DFT results

- YSeCl (Pmmn): HSE06 computed band gap 3.2 eV
- Li2MgCl4 (Imma): r2SCAN+rVV10 computed band gap 6.2 eV
- Zn3PI3 (Pm): HSE06 computed band gap 3.1 eV
- InNaF4 (I4_1/amd): r²SCAN computed band gap 4.5 eV
- YCsO2 (P6_3/mmc): r2SCAN+rVV10 computed band gap 3.3 eV
- CuLiTe (P4/nmm): DD-r2SCANH with spin-orbit coupling computed band gap 2.0 eV
- CsTlSnCl6 (F-43m): r2SCAN+rVV10 computed band gap 3.0 eV
- AlLiSi2N4 (I-4): HSE06 computed band gap 4.6 eV
- Be2PoTe (Pmc21): HSE06 computed band gap 2.4 eV
- sulvanite-type NbCu3Te4: HSE06 computed band gap 1.5 eV
- α-scandium oxyhydroxide: r²SCAN computed band gap 5.2 eV
- HgU2O7 (R-3m): HSE06 computed band gap 3.1 eV
- indium oxyhydroxide (Pmn2_1): HSE06 computed band gap 3.5 eV; vs experiment: optical gap = 3.7 eV (at an unstated temperature, by diffuse reflectance, on a powder)
- LuCsO2 (P2_1/m): HSE06 computed band gap 3.3 eV
- Al4BaNaO6N (P31c): HSE06 computed band gap 6.2 eV
- ZnAl2Se3S (R-3m): HSE06 computed band gap 2.5 eV
- CaCsSb (P4/nmm): HSE06 computed band gap 2.4 eV
- CoThC2 (Amm2): r²SCAN computed band gap 0.0 eV; vs experiment: band gap = 0 eV (a metal, no gap)
- bismuth(III) phosphate (P2_1/m): HSE06 computed band gap 5.3 eV; vs experiment: optical gap = 4.2 eV (from a Tauc plot for an indirect gap, at an unstated temperature, by diffuse reflectance, on a powder)
- PdCaF4 (I4/mcm): HSE06 computed band gap 3.4 eV
- Sn3Zn4PbO12 (R3): DD-r2SCANH with spin-orbit coupling computed band gap 3.2 eV
- bismuth(III) arsenate (I4_1/amd): DD-r2SCANH with spin-orbit coupling computed band gap 4.9 eV
- ScCs3As2 (Ibam): HSE06 computed band gap 1.3 eV
- HfNI (Pmmn): r2SCAN+D4 computed band gap 2.1 eV
- alpha-beryllium sulphate: HSE06 computed band gap 9.1 eV
- tin diiodide (R-3m): HSE06 computed band gap 2.3 eV; vs experiment: SnI2 (C2/m): band gap = 2.4 eV
- LaOBr (P4/nmm): HSE06 computed band gap 5.2 eV; vs experiment: band gap = 5.35 eV (powder, diffuse reflectance)
- Re4As6Se3 (R3m): r²SCAN computed band gap 0.0 eV
- normal spinel magnesium aluminum oxide: DD-r2SCANH computed band gap 9.3 eV
- CdCa2F6 (Immm): HSE06 computed band gap 7.2 eV
- Th2Na3RbP4 (P-3m1): HSE06 computed band gap 1.6 eV
- caesium sulfide (R-3m): HSE06 computed band gap 3.0 eV